Within HLE17, Ne (#225) (remark: doubtful: the result may owe much to the strain of another method's geometry) is found to have a calculated E_g (direct) of 14.81 eV. In experiments on Ne (Fm-3m), the band gap is 21.58 eV (at an unstated temperature, by optical transmission, on a film). LiSr₂AuO₄ (lithium strontium gold oxide) (#123) was studied in B3PW91, where its calculated bandgap energy equals 3.28 eV. Within r²SCAN, the Mn-Fe-Ni compound MnFe₈Ni₃ (#47) (at 10 GPa) is found to have a lattice parameter a of 3.960 Å, a unit-cell parameter b of 3.984 Å, a c of 8.479 Å, a calculated density of 8.414 g/cm^3, a nearest-neighbor distance averaged over all atoms of 2.425 Å and a minimum distance from Ni to its nearest neighbors of 2.426 Å. Within MACE-MPA-0 (machine-learned potential), YHf2Al4 (I4/mmm) (+0.8% biaxial strain in the (001) plane) is found to have a mean atomic volume of 20.0 A^3/atom. the Mn-Ir-Ga compound Mn₃Ir₄Ga (#47) (-1.6% biaxial strain in the (001) plane) was studied in GGA-PBEsol (remark: doubtful), where its lattice parameter a equals 3.507 Å, its unit-cell parameter b equals 3.787 Å, its c equals 7.815 Å, its calculated density equals 16.05 g/cm^3, its nearest-neighbor distance averaged over all atoms equals 2.578 Å and its minimum distance from Ga to its nearest neighbors equals 2.581 Å. Within GGA-PBEsol, ordered Ge₀.₅Si₀.₅O₂ (#65) (remark: without LO-TO splitting) is found to have an ω_max(Γ) of 871 cm-1. Within HSE, BiS2 (C2/m) (at 4 GPa) is found to have a calculated E_g (direct) of 1.901 eV. Cs₄CrGeBr₁₂ (#166) was studied in r2SCAN+rVV10 (remark: doubtful: it includes the strain energy of another functional's geometry), where its formation energy from the elements equals -1.56 eV per atom. AsOF (#4) was studied in rVV10, where its hole conductivity effective mass (directional harmonic mean) equals 1.788 m₀. C12H16Cl2CuN4O8 (P-1) was studied in SCAN+rVV10, where its mean atomic volume equals 9.2 A^3/atom. When it is measured, the volume is 10.03 Å³/atom (296 K, diffraction). Al₇As₄Sb₃ (#146) was studied in GGA-PBEsol, where its mean atomic volume equals 25.5 A^3/atom. Within r²SCAN, YPt₃Ge (yttrium platinum germanide) (#99) is found to have a bulk modulus B_0 of 132 GPa. Within r²SCAN, ZnAl₂O₄ spinel (+3.6% biaxial strain in the (111) plane) is found to have a mean atomic volume of 9.9 A^3/atom. As measured, unstrained ZnAl2O4 (Fd-3m) has a volume of 9.44 Å³/atom (diffraction). Within LAK, Al3PAs2 (I-4m2) is found to have a mean atomic volume of 22.6 A^3/atom. Within HSE, SrLaAsSe (P21/m) is found to have a calculated density of 5.191 g/cm^3 and a nearest-neighbor distance averaged over all atoms of 3.073 Å. Within SOGGA, CaCuBi (Pnma) (remark: without LO-TO splitting) is found to have an ω_max(Γ) of 213 cm-1.